Computed values

Task: estimate the GGA-PBE result for MoSi2-type Hf$_{2}$Cu(0 0 1) (space group I4/mmm, No. 139) (5.6 Å thick).
Answer: mean distance to the nearest neighbour 2.743 Å, distance between the film's outermost nuclei 3.148 Å and shortest distance between two atoms 2.743 Å

Q: What does GGA-PBEsol give for a neutral missing As atom ($\mathrm{v_{As}}$) (site 3 of 5) in ordered Ga$_{0.6}$Al$_{0.4}$As (space group P1, No. 1) (30-atom supercell) (remark: doubtful: the moment doesn't fit the electron count, so bands are partly filled on this k-mesh)?
A: The computed widest gap near the Fermi level is 0.210 eV and the computed gap between filled and empty levels is 0.000 eV.
Measurements on Ga0.6Al0.4As (alloy, F-43m) find a band gap of 1.92 eV (film, 296 K, band-edge photoluminescence peak energy, composition by AES).

Q: What does rigid-ion Morse (force field) give for ilmenite-type magnesium metagermanate (space group R-3, No. 148)?
A: The volume is 9.9 Å³ per atom.
In experiments on it, the volume is 9.67 Å³/atom (diffraction).

Task: estimate the r²SCAN result for the (110) surface of NiAg2Al3 (space group P4/mmm) (4.2 Å film) (remark: doubtful: it includes the strain energy of another functional's geometry).
Answer: surface energy 1.14 J/m²

Task: estimate the GGA-PBE result for a neutral C interstitial in RuCuAl2 (space group P4/mmm) (32-atom cell, from the pure elements).
Answer: formation energy 2.58 eV

Q: What does DFT-LDA give for Fe$_{3}$Co$_{2}$Pt(1 1 0) (space group P4/mmm, No. 123) (3.9 Å thick)?
A: The net magnetic moment is 2.11 μB per atom.

Task: estimate the GGA-PBE result for P substituting for S in a sheet of PtSSe (1 in 12) (remark: doubtful).
Answer: work function 5.54 eV

Task: estimate the DFT-LDA result for a neutral missing vanadium atom ($\mathrm{Va_{V}}$) in MoVS$_{2}$Te$_{2}$ (space group P3m1, No. 156) (24-atom host supercell, chemical potentials taken from the elemental phases) (remark: doubtful: it includes the strain energy of another functional's geometry).
Answer: formation energy 2.90 eV

Q: What does r2SCAN+D4 give for an ultrathin sheet of indium monosulfide (space group C2/m, No. 12) (1-layer-thick film)?
A: The hole mass (harmonic mean over directions) is 0.548 m_e.

Task: estimate the HSE result for manganese ditelluride (space group Pa-3, No. 205).
Answer: computed band gap 0.00 eV

Task: estimate the r²SCAN result for PdNiGeSi(0 1 0) (space group Pmn2$_{1}$, No. 31) (5.7 Å thick).
Answer: work function 4.80 eV

Task: estimate the r2SCAN+rVV10 result for a Mg atom occupying a Li lattice site ($\mathrm{Mg_{Li}}$) (site 2 of 2) in Li$_{2}$MnFeO$_{4}$ (space group Pmm2, No. 25) (25% Mg substitution).
Answer: density of states within about 0.4 eV of the Fermi level 0.359 states/eV per atom, spin polarisation near the Fermi level -8.37 %, net spin moment of the cell 16.46 μB and largest spin moment on one atom 3.890 μB

Task: estimate the GGA-PBE result for a neutral missing Cd atom ($\mathrm{v_{Cd}}$) (site 1 of 2) in CdZn$_{2}$S$_{3}$ (space group P3m1, No. 156) (36-atom host supercell, chemical potentials taken from the elemental phases).
Answer: formation energy 3.52 eV

Task: estimate the GGA-PBEsol result for NaCl-type indium(III) phosphide(1 1 0) (7.7 Å thick).
Answer: surface energy 0.69 J/m²
In the lab, InP (F-43m) shows a surface energy of 0.86 J/m² (single crystal, (110) face, indentation bend fracture).

Q: What does r²SCAN give for Hf$_{3}$Zr$_{2}$TiN$_{6}$(1 0 0) (space group C2/m, No. 12) (14.2 Å thick)?
A: The work function is 3.24 eV.

Task: estimate the GGA-PBE result for ordered Cd$_{0.5}$Zn$_{0.5}$S$_{0.5}$Se$_{0.5}$ (space group P3m1, No. 156).
Answer: lattice constant a 4.108 Å and lattice constant c 13.59 Å